DFT results

Compound	Symmetry	Case	Method	Remark	Result	experiment
V<sub>2</sub>Se<sub>5</sub>	I4/mmm, No. 139	6 GPa	GGA-PBE	-	DOS within ~0.2 eV of E<sub>F</sub> 0.733 states/eV per atom	-
Sn3Ge3Si2	P3m1	+1% biaxial strain in the (11-20) plane	GGA-PBEsol	-	DOS within ~0.2 eV of E<sub>F</sub> 0.079 states/eV per atom; E(ε) − E(0) 1.900 meV per atom; half-trace of the in-plane stress tensor (compression negative) 1.230 GPa	-
AgCuIn	Imma	-	DFT-LDA	-	DOS within ~0.2 eV of E<sub>F</sub> 0.298 states/eV per atom	-
BaCrSb2	I4/mmm	at 6 GPa	GGA-PBE	-	DOS within ~0.2 eV of E<sub>F</sub> 0.656 states/eV per atom; largest local spin magnetic moment μ<sub>spin</sub> 2.823 μ_B	-
fluorite PrO<sub>2</sub>	Fm-3m, No. 225	4 GPa	PBEsol+U	-	DOS within ~0.2 eV of E<sub>F</sub> 1.244 states/eV per atom; mean carrier speed at the Fermi energy 1.178 10⁵ m/s; DOS spin polarization near E<sub>F</sub> 100 %; largest local spin magnetic moment μ<sub>spin</sub> 1.350 μ_B	PrO2 (Fm-3m) at ambient pressure: ordered moment = 0.6 μB (for Pr, low temperature, approximate value)
Pt<sub>3</sub>S<sub>2</sub>Se<sub>4</sub>	P-3m1, No. 164	under uniaxial strain of +0.75% in the [11-20] direction	optB88-vdW	doubtful	DOS within ~0.2 eV of E<sub>F</sub> 0.164 states/eV per atom	-
MoCr<sub>6</sub>Co	P-6m2, No. 187	keeping the MoRe<sub>6</sub>Co lattice	vdW-DF-cx	doubtful	DOS within ~0.2 eV of E<sub>F</sub> 1.893 states/eV per atom	-
TiW	Pm-3m, No. 221	-1% equibiaxial strain in (001)	GGA-PBEsol	-	DOS within ~0.2 eV of E<sub>F</sub> 1.603 states/eV per atom; mean carrier speed at the Fermi energy 4.588 10⁵ m/s; E(ε) − E(0) 2.135 meV per atom; half-trace of the in-plane stress tensor (compression negative) -1.707 GPa	-
ZrNbSiGe	Pmm2	-	r²SCAN	-	DOS within ~0.2 eV of E<sub>F</sub> 0.458 states/eV per atom	-
rock salt InAs	-	-	r²SCAN	-	DOS within ~0.2 eV of E<sub>F</sub> 0.538 states/eV per atom; mean carrier speed at the Fermi energy 7.989 10⁵ m/s; energy difference ΔE with respect to the wurtzite phase 226.3 meV per atom	-
Hf3ZrN4	Cmmm	on the lattice of Hf3TiN4	PW91	-	DOS within ~0.2 eV of E<sub>F</sub> 0.300 states/eV per atom	-
V<sub>3</sub>NbC<sub>3</sub>Si	Immm, No. 71	-	GGA-PBE	-	DOS within ~0.2 eV of E<sub>F</sub> 0.709 states/eV per atom	-
BaSn	Cmcm, No. 63	-	DFT-LDA	-	DOS within ~0.2 eV of E<sub>F</sub> 0.395 states/eV per atom	-
rock salt VN	Fm-3m, No. 225	-	rSCAN	-	DOS within ~0.2 eV of E<sub>F</sub> 0.830 states/eV per atom; mean carrier speed at the Fermi energy 4.429 10⁵ m/s; shear modulus (VRH average) 176.2 GPa; VRH-averaged elastic modulus E 451.4 GPa; elastic constant C<sub>11</sub> 673.4 GPa; elastic constant C<sub>12</sub> 178.4 GPa	shear modulus = 159 GPa (isotropic average), Young's modulus = 357 GPa (NaCl type); VN (Fm-3m): C11 = 533 GPa (film, line-focus acoustic microscopy), C12 = 135 GPa (film, line-focus acoustic microscopy)
W<sub>2</sub>MoGeSi<sub>5</sub>	Cm, No. 8	under uniaxial strain of +1.5% in the [001] direction	optB88-vdW	-	DOS within ~0.2 eV of E<sub>F</sub> 0.124 states/eV per atom; E(ε) − E(0) 3.233 meV per atom; uniaxial stress (tension positive) 4.855 GPa	-
Pb<sub>4</sub>CGe<sub>3</sub>	Amm2, No. 38	-	GGA-PBEsol	-	DOS within ~0.2 eV of E<sub>F</sub> 0.269 states/eV per atom	-
ZrMoCl<sub>4</sub>	P2/m, No. 10	keeping the VMoCl<sub>4</sub> lattice	DFT-LDA	-	DOS within ~0.2 eV of E<sub>F</sub> 0.322 states/eV per atom	-
WAl<sub>2</sub>	Cmmm, No. 65	-	GGA-PBE	-	DOS within ~0.2 eV of E<sub>F</sub> 0.573 states/eV per atom	-
AlCu	P4/mmm, No. 123	under uniaxial strain of -2.25% in the [110] direction	GGA-PBE	-	DOS within ~0.2 eV of E<sub>F</sub> 0.363 states/eV per atom; mean carrier speed at the Fermi energy 9.198 10⁵ m/s	-
TiMoN2	P63/mmc	at 8 GPa	r²SCAN	-	DOS within ~0.2 eV of E<sub>F</sub> 0.587 states/eV per atom	-
Au<sub>2</sub>Bi<sub>2</sub>PNCl<sub>2</sub>	R3m, No. 160	1.5 GPa	vdW-DF-C09	-	DOS within ~0.2 eV of E<sub>F</sub> 0.311 states/eV per atom	-
TiVO<sub>4</sub>	I-4m2, No. 119	under uniaxial strain of -1% in the [001] direction	GGA-PBE	-	DOS within ~0.2 eV of E<sub>F</sub> 0.541 states/eV per atom; DOS spin polarization near E<sub>F</sub> 94.47 %; largest local spin magnetic moment μ<sub>spin</sub> 0.788 μ_B; E(ε) − E(0) 0.316 meV per atom; uniaxial stress (tension positive) -0.965 GPa	-
Ti2Zr2MoC5	R3m	+3% biaxial strain in the (0001) plane	r²SCAN	-	DOS within ~0.2 eV of E<sub>F</sub> 0.252 states/eV per atom	-
Ca<sub>2</sub>PbSnO<sub>6</sub>	P4/mmm, No. 123	-	revPBE+D3(BJ)	doubtful	DOS within ~0.2 eV of E<sub>F</sub> 0.022 states/eV per atom	-